DFT results

optB86b-vdW predicts that hexagonal terbium indium oxide TbInO3 in #185 has a formation enthalpy of -2.74 eV per atom.
In experiments on GeS (Pnma), the smallest direct gap is 1.6 eV (single crystal, room-temperature absorption). G0W0 from PBE gives orthorhombic GeS in Pnma (on the r2SCAN+rVV10 structure) a computed Eg^dir of 1.68 eV.
Measurements on KPb2Cl5 (P21/c) find a band gap of 4.79 eV (monoclinic). HSEsol gives monoclinic potassium lead chloride KPb2Cl5 in #14 (remark: it relaxed far from the starting structure) a computed band gap of 4.51 eV.
Experimentally, LaAg (Pm-3m) has a C44 of 20.9 GPa (270 K, elastic constant measurement). revTPSS gives CsCl-type LaAg in Pm-3m an elastic tensor component C33 of 65.4 GPa, an elastic tensor component C44 of 25.1 GPa and an elastic tensor component C66 of 25.1 GPa.
G0W0 from r²SCAN, plus r²SCAN's shift by spin-orbit coupling gives Sr-åkermanite (MgSr2Si2O7) in #113 (on the r2SCAN structure) a computed Eg^dir of 8.06 eV.
Experiment gives CrB2 (P6/mmm) a shear modulus of 175 GPa (single crystal, 300 K, rectangular parallelepiped resonance), a Young's modulus of 540 GPa, a Poisson's ratio of 0.207 (300 K, Hill average of measured elastic constants), a C11 of 583.7 GPa (single crystal, 300 K, rectangular parallelepiped resonance), a C12 of 117.3 GPa (single crystal, 300 K, rectangular parallelepiped resonance) and a C13 of 119.7 GPa (single crystal, 300 K, rectangular parallelepiped resonance). optB86b-vdW gives AlB2-type CrB2 in P6/mmm an isotropic modulus of rigidity of 191 GPa, an aggregate Young's modulus of 461 GPa, a ν (polycrystalline) of 0.206, an elastic tensor component C11 of 612 GPa, an elastic tensor component C12 of 140 GPa and an elastic tensor component C13 of 110 GPa.
Experiment gives TiC (Fm-3m) a C44 of 178 GPa (halite, single crystal). RPBE predicts that rock-salt TiC has an elastic tensor component C33 of 482 GPa, an elastic tensor component C44 of 166 GPa and an elastic tensor component C66 of 166 GPa.
Measurements on VSe2 (P-3m1) find a = 3.352 Å. BEEF-vdW gives 1T-VSe2 a lattice parameter a of 3.423 Å and a c lattice constant of 6.568 Å.
Experimentally, Tl2Ba2CaCu2O8 (I4/mmm) has a volume of 14.52 Å³/atom (diffraction). r2SCAN meta-GGA predicts that Tl2Ba2CaCu2O8 in I4/mmm has a volume per atom of 14.8 A^3/atom.
As measured, Si2ON2 (Cmc21) has a volume of 11.81 Å³/atom (diffraction). BEEF-vdW gives orthorhombic Si2ON2 in #36 a volume per atom of 12.0 A^3/atom.
optB88-vdW gives spinel Cr2HgSe4 a volume per atom of 23.0 A^3/atom.
Measurements on SrBi2O6 (P-31m) find a volume of 15.77 Å³/atom (diffraction). HSE06+D3 gives trigonal strontium bismuth oxide SrBi2O6 in #162 a volume per atom of 15.4 A^3/atom.
As measured, Y2O3 (Ia-3) has a Debye temperature of 465 K (cubic, single crystal). B3LYP predicts that C-type Y2O3 has a characteristic Debye temperature Θ of 496 K.
Experimentally, NiS2 (Pa-3) has a bulk modulus of 109 GPa (vaesite, isothermal, linear P-V fit to 4 GPa, static compression). BLYP gives pyrite-type NiS2 a B0 of 74 GPa.
As measured, TbScO3 (Pnma) has a = 5.723 Å (Pbnm b, on the paper's own axes). rVV10 gives orthorhombic terbium scandium oxide TbScO3 in #62 a lattice parameter a of 5.787 Å, a lattice constant b of 7.980 Å and a c lattice constant of 5.493 Å.
In experiments on SnTiCo2 (Fm-3m), the formation enthalpy is -154 kJ/mol, or -0.398 eV/atom (powder, 298 K, high-temperature direct synthesis calorimetry). HSE06 hybrid DFT predicts that Heusler SnTiCo2 in #225 has a formation enthalpy of -0.43 eV per atom.